Calculated properties

## Zn3As2 (P42/nmc, tetragonal)
SCAN results
calculated least direct gap: 0.14 eV
experimental value: Zn3As2 (I41/acd): band gap = 1.0 eV